We ran DFT-HSE06 on GeNb2Mo2S8 (space group P21/c) and found that its computed direct gap E<sub>g</sub>^dir is 1.33 eV and its computed fundamental gap including spin–orbit effects is 1.29 eV. When HgBe<sub>2</sub>Te<sub>3</sub> (space group Pmn2<sub>1</sub>, #31) is calculated with DFT-HSE06, the computed direct gap E<sub>g</sub>^dir is 1.60 eV and the computed fundamental gap including spin–orbit effects is 1.49 eV. When K<sub>4</sub>Zn<sub>5</sub>W<sub>6</sub>O<sub>25</sub> (space group R3, #146) is calculated with DFT-HSE06, the computed direct gap E<sub>g</sub>^dir is 5.19 eV and the computed fundamental gap including spin–orbit effects is 5.12 eV. When RbInW2O8 (space group P2/c) is calculated with DFT-HSE06, the computed direct gap E<sub>g</sub>^dir is 4.79 eV. We ran DFT-HSE06 on V<sub>2</sub>O<sub>5</sub> (space group P6<sub>3</sub>/m, #176) and found that its computed direct gap E<sub>g</sub>^dir is 3.87 eV. Experiment gives V2O5 (Pmmn) a smallest direct gap of 2.3 eV (powder, diffuse reflectance). We ran HSEsol on Na<sub>3</sub>NbO<sub>4</sub> (space group P2/c, #13) and found that its computed direct gap E<sub>g</sub>^dir is 5.73 eV, its computed fundamental gap including spin–orbit effects is 5.67 eV, its density is 3.97 g/cc and its energy relative to the most stable decomposition products is 9 meV per atom. Experimentally, Na3NbO4 (monoclinic, C2/m) has a density of 3.84 g/cm³. When Nb2Mo3O14 (space group C2) is calculated with DFT-HSE06, the computed direct gap E<sub>g</sub>^dir is 4.14 eV and the density is 2.81 g/cc. When Ca<sub>3</sub>GaN<sub>3</sub> (space group P6<sub>3</sub>/m, #176) is calculated with DFT-HSE06, the computed direct gap E<sub>g</sub>^dir is 2.15 eV.